First-principles data

formula	space group	system	functional	volume [Å³ per atom]	experiment
Pd7Ir	#225	-	HSE06	15	-
Ga2Pt2ScAl	#164	-	PET-MAD-S 1.6 (machine-learned potential)	16	-
rutile tantalum(IV) oxide	#136	-	rev-vdW-DF2	12	TaO2 (I41/a): volume = 11.31 Å³/atom (diffraction)
AlAgPtRh	#216	at 10 GPa	PBEsol	14	-
Sn2C13Si	#156	-	PBEsol	9	-
Hf5As4	#87	-	BEEF-vdW	23	-
NiTi3S6	#148	-3% uniaxial strain along [1-100]	PBEsol	16	unstrained NiTi3S6 (R-3): volume = 16.95 Å³/atom (diffraction)
MgGaSiN3	Cc	-	r2SCAN	11	-
AlAgMgSe3	#8	-	r2SCAN	25	-
BaPd2Si2	P4/nmm	-	PBEsol	19	-
AgHfF6	#123	P4/mmm order with 33% unlike pairs	PBEsol	20	-
GaRhZr4	#124	-	r2SCAN	20	-
KC2N2I	C2/m	-1% uniaxial strain along [010]	HSE06	27	-
CdP2 (cadmium diphosphide)	#33	at 4 GPa	PBEsol	22	CdP2 (Pna21) at ambient pressure: volume = 23.07 Å³/atom (diffraction)
Ni3Pd7	#12	-	MACE-MPA-0 (machine-learned potential)	14	-
VWO4	#109	+1.5% uniaxial strain along [100]	MACE-MPA-0 (machine-learned potential)	12	-
alpha-quartz germanium(IV) oxide	-	-1% uniaxial strain along [0001]	PET-MAD-S 1.6 (machine-learned potential)	14	unstrained GeO2 (P3221): volume = 13.53 Å³/atom (diffraction)
Pt2Pd2Ni5	C2/m	-	MACE-MPA-0 (machine-learned potential)	13	-
Ga6Zr	#225	-	r2SCAN	19	-
Sb2Te3	P-3m1	+3% uniaxial strain along [1-100]	CHGNet 0.3.0+D3(BJ) (machine-learned potential)	31	unstrained Sb2Te3 (R-3m): volume = 31.24 Å³/atom (diffraction)
C8H20AsLiO4	C2/c	at 12 GPa	SevenNet-l3i5+D3(BJ) (machine-learned potential)	6	-
Cs5AuAsP	R-3m	R-3m order with 100% unlike pairs	PBEsol	37	-
OsFe2B3	#155	-	r2SCAN	9	-
Au8Pd3	#12	-	r2SCAN	17	-